DFT results

According to r²SCAN, topaz (Al2SiO4F2) has a volume per atom of 9.5 A^3/atom. Measurements on it find a volume of 9.55 Å³/atom (293 K, diffraction).